Benchmark for La4MnOS6 (P63mc)

Volume
- experiment: 22.12 Å³/atom (diffraction)
- calculated, r2SCAN: 22.4 Å³/atom